Computed values

ferroferric oxide (Amm2, no. 38), Pt incorporated on the Fe sublattice (site 1 of 2), 1 out of 18
functional: r2SCAN
electronic DOS in a window of about ±0.4 eV centered on the Fermi energy: 0.288 states/eV per atom
electron spin polarization in an energy window around E_F: 2.53 %
total spin magnetic moment of the cell: 4.004 Bohr magnetons
highest spin moment of any atom: 3.928 Bohr magnetons

Ti2VSn2S10 (C2/m, no. 12)
functional: LDA
electronic DOS in a window of about ±0.4 eV centered on the Fermi energy: 0.348 states/eV per atom
electron spin polarization in an energy window around E_F: 41.08 %
highest spin moment of any atom: 0.930 Bohr magnetons

Ba2SrPd4Sn3 (P-4m2, no. 115)
functional: PBEsol
electronic DOS in a window of about ±0.4 eV centered on the Fermi energy: 0.616 states/eV per atom

Ru4NiPt3Al8 (I4/mmm, no. 139)
functional: PBEsol
electronic DOS in a window of about ±0.4 eV centered on the Fermi energy: 0.217 states/eV per atom
E_mix (ref. RuPtAl2 and RuNiAl2, both P4/mmm): -0.699 meV per atom

Hf3Zr3TaN8 (R-3m, no. 166), neutral Hf vacancy, periodic cell with 30 atoms
functional: vdW-DF3-opt1
electronic DOS in a window of about ±0.4 eV centered on the Fermi energy: 0.220 states/eV per atom

nickel monosilicide (Pmmn, no. 59), Bi incorporated on the Si sublattice, 1 out of 16
functional: r2SCAN+SOC
electronic DOS in a window of about ±0.4 eV centered on the Fermi energy: 0.337 states/eV per atom

manganese mononitride (I4/mmm, no. 139)
functional: PBEsol
electronic DOS in a window of about ±0.4 eV centered on the Fermi energy: 0.542 states/eV per atom
highest spin moment of any atom: 2.764 Bohr magnetons
experiment: MnN (theta-MnN, tetragonally distorted NaCl type, I4/mmm): ordered moment = 3.3 μB (for Mn, 300 K, neutron powder diffraction)

PtSnTe (Pca21, no. 29)
functional: AM05
electronic DOS in a window of about ±0.4 eV centered on the Fermi energy: 0.159 states/eV per atom

Ba2CuO3 (Immm, no. 71), Hf incorporated on the Cu sublattice, 1 out of 5
functional: r2SCAN+rVV10+SOC
electronic DOS in a window of about ±0.4 eV centered on the Fermi energy: 0.111 states/eV per atom

La2GaAl7 (P-4m2, no. 115), neutral Al vacancy (site 2 of 5), periodic cell with 30 atoms
functional: PBEsol
electronic DOS in a window of about ±0.4 eV centered on the Fermi energy: 0.471 states/eV per atom

BaMo6Te8 (R-3, no. 148), neutral Te interstitial, periodic cell with 30 atoms
functional: optB88-vdW
remark: doubtful: the average over energy may be far from the value at the Fermi level itself, and can even change the other way
electronic DOS in a window of about ±0.4 eV centered on the Fermi energy: 0.333 states/eV per atom

ZrAuGe2 (C2/m), Hg substituting for Au, 1 in 8
functional: vdW-DF3-opt1
electronic DOS in a window of about ±0.4 eV centered on the Fermi energy: 0.436 states/eV per atom

ScZrZn2 (P4/mmm), neutral Sc vacancy, 32-atom cell
functional: HSE06
electronic DOS in a window of about ±0.4 eV centered on the Fermi energy: 0.609 states/eV per atom

SrCaInN (Cmcm)
functional: PBEsol
electronic DOS in a window of about ±0.4 eV centered on the Fermi energy: 0.365 states/eV per atom

NbCo3Al2 (P4/mmm, no. 123), Ga incorporated on the Al sublattice, 1 out of 8
functional: HSE06
electronic DOS in a window of about ±0.4 eV centered on the Fermi energy: 0.351 states/eV per atom

Mn2FeGe3 (Cmmm, no. 65), neutral Ge-on-Fe antisite, periodic cell with 36 atoms
functional: r2SCAN+rVV10
electronic DOS in a window of about ±0.4 eV centered on the Fermi energy: 0.463 states/eV per atom
electron spin polarization in an energy window around E_F: -1.19 %
total spin magnetic moment of the cell: 35.43 Bohr magnetons
highest spin moment of any atom: 2.577 Bohr magnetons

BaAu2Sn (P63/mmc, no. 194)
functional: HSE06
electronic DOS in a window of about ±0.4 eV centered on the Fermi energy: 0.375 states/eV per atom
Hill shear modulus: 21.07 GPa
aggregate Young's modulus Y (VRH): 55.27 GPa
C11: 92.49 GPa
C12: 44.35 GPa
C13: 27.86 GPa

Mo3VSe8 (Pmm2, no. 25), S incorporated on the Se sublattice (site 2 of 4), S doping level: 6.25%
functional: r2SCAN+D3(BJ)
electronic DOS in a window of about ±0.4 eV centered on the Fermi energy: 0.328 states/eV per atom

V2GaC (P63/mmc)
functional: BEEF-vdW
electronic DOS in a window of about ±0.4 eV centered on the Fermi energy: 0.592 states/eV per atom

Ir3Rh (P4/mmm, no. 123), neutral Ir vacancy (next to 8 Ir and 4 Rh), periodic cell with 32 atoms
functional: PBEsol
electronic DOS in a window of about ±0.4 eV centered on the Fermi energy: 1.023 states/eV per atom

Zr2Se (P63/mmc, no. 194)
functional: WC
electronic DOS in a window of about ±0.4 eV centered on the Fermi energy: 0.621 states/eV per atom

Ca2In8Sn (Cmmm, no. 65), Pb incorporated on the In sublattice (site 3 of 3), 1 out of 24
functional: r2SCAN
electronic DOS in a window of about ±0.4 eV centered on the Fermi energy: 0.468 states/eV per atom

UIn3 (Pm-3m, no. 221), Si incorporated on the In sublattice, 1 out of 24
functional: r2SCAN
electronic DOS in a window of about ±0.4 eV centered on the Fermi energy: 0.530 states/eV per atom
total spin magnetic moment of the cell: 0.000 Bohr magnetons

YRu2Zn2C (P4/mmm, no. 123), Cl incorporated on the C sublattice, 1 out of 4
functional: HISS
electronic DOS in a window of about ±0.4 eV centered on the Fermi energy: 0.272 states/eV per atom

Ta5NbW3Ru3 (Pm), neutral Ta-on-Ru antisite (site 3 of 3), 24-atom cell
functional: r2SCAN
electronic DOS in a window of about ±0.4 eV centered on the Fermi energy: 0.439 states/eV per atom

CoNiPt2Se8 (P1, no. 1)
functional: SOGGA
electronic DOS in a window of about ±0.4 eV centered on the Fermi energy: 0.356 states/eV per atom

HfZrAg (P4/nmm, no. 129)
functional: HSE12
electronic DOS in a window of about ±0.4 eV centered on the Fermi energy: 0.672 states/eV per atom

Sc6MnBi2 (P-62m, no. 189), Si incorporated on the Bi sublattice, Si doping level: 25%
functional: PBEsol
electronic DOS in a window of about ±0.4 eV centered on the Fermi energy: 0.822 states/eV per atom
electron spin polarization in an energy window around E_F: -2.01 %
total spin magnetic moment of the cell: 0.205 Bohr magnetons
highest spin moment of any atom: 0.364 Bohr magnetons

infinite-layer CaCuO2, Cl incorporated on the O sublattice, 1 out of 16
functional: PBEsol
electronic DOS in a window of about ±0.4 eV centered on the Fermi energy: 0.165 states/eV per atom

Mn4Co5Ga (P4/mmm, no. 123), Ni incorporated on the Co sublattice (next to 6 Co and 8 Mn), 1 out of 20
functional: PBEsol
electronic DOS in a window of about ±0.4 eV centered on the Fermi energy: 0.806 states/eV per atom
electron spin polarization in an energy window around E_F: 65.14 %
total spin magnetic moment of the cell: 65.66 Bohr magnetons
highest spin moment of any atom: 2.849 Bohr magnetons

Mg2Rh3Ge2 (R-3m), neutral Ge vacancy, 28-atom cell
functional: r2SCAN
electronic DOS in a window of about ±0.4 eV centered on the Fermi energy: 0.427 states/eV per atom

AuAg6In2 (C2/m, no. 12)
functional: GAM
electronic DOS in a window of about ±0.4 eV centered on the Fermi energy: 0.294 states/eV per atom